At the r²SCAN level, C40 tantalum disilicide (P6422) shows a B0 of 196 GPa. Experimentally, TaSi2 (P6422) has a bulk modulus of 192.5 GPa (295 K, resonant ultrasound spectroscopy).
According to r2SCAN with the gap of HSE06, with independent particles, Hf3Ti2SiO12 (I41/a) has a largest principal refractive index in the long-wavelength limit of 2.16 and a WDD single-effective-oscillator energy Eo of 9.3 eV.
According to r²SCAN, a (103)-oriented surface of Ac2Rh3PdGe4 (P-4m2) has a surface formation energy of 0.97 J/m2.
According to r2SCAN+rVV10, Li2MgSnTe4 (I-4) has a volume per atom of 32.4 Å³ per atom.
According to vdW-DF-cx, NaSH (P4/nmm) has a volume per atom of 20.0 Å³ per atom.
At the r²SCAN level, the (111) surface of TbPoF (P213) shows a surface formation energy of 0.50 J/m2.
At the r2SCAN+rVV10 level, ZnCoS2 (P-4m2) shows an E_form of -0.72 eV/atom.
At the r2SCAN, harmonic level, Mg3TaON3 (R3m) shows a r2SCAN wavenumber of the lowest Γ-point optical phonon (negative when imaginary) of 162 cm-1, a highest zone-centre mode frequency from r²SCAN, neglecting LO–TO splitting of 646 cm-1, a lowest r2SCAN vibrational frequency among modes that double the unit cell (negative for an imaginary mode) of 102 cm-1, a max. imag. phonon freq. (r2SCAN, listed as negative, 0 if none) of 0 cm-1, a max. phonon freq. (r2SCAN) of 827 cm-1 and an average phonon frequency (r2SCAN) of 403 cm-1.
At the r²SCAN level, Heusler Ni2ZrGa (Fm-3m) shows an E_form of -0.54 eV/atom.
At the r²SCAN level, a (1-13)-oriented surface of YBi5Ti3MoO18 (P1) shows a surface formation energy of 0.84 J/m2.
According to r²SCAN, ThVN3 (R3c) has a density ρ of 9.07 g/cm^3, an E_compound − E_competing phases of 15 meV per atom and an E_coh per atom of 6.48 eV/atom.
According to r²SCAN, NdZn4 (Cmcm) has a ρph(300 K) along the best-conducting direction (r2SCAN) of 26.28 micro-ohm cm, a ρ_max/ρ_min over crystal directions in r2SCAN of 1.26, a r2SCAN electron-phonon resistivity at 77 K in the Ziman approximation of 6.00 micro-ohm cm, a r2SCAN phonon-limited TCR at room temperature of 0.348 % per K, an electron momentum relaxation time at room temperature (Drude model) of 8.6 fs and a plasma energy ħω_p (r2SCAN) of 4.33 eV.
According to r²SCAN, LiAu2Sn2 (Pmmn) has a net magnetic moment μ of 0.00 μ_B/atom.
According to phonons alone in PBEsol, with the spins held in order, at 300 K, orthorhombic calcium ferrate(IV) has an electronic mean free path ℓ (300 K, phonon scattering only) of 5.0 nm and a phonon-limited electrical resistivity at room temperature of 32.78 micro-ohm cm.
According to rev-vdW-DF2, PdS2Cl6 (P-1) has an E_form of -0.43 eV/atom.
According to r2SCAN+rVV10, divanadium pentoxide (P4/n) has a density ρ of 3.58 g/cm^3, an E_compound − E_competing phases of -62 meV per atom and an E_coh per atom of 5.95 eV/atom. In the lab, V2O5 (Pmmn) shows a cohesive energy of 5.56 eV per atom. In the lab, V2O5 (orthorhombic, Pmmn) shows a density of 3.36 g/cm³.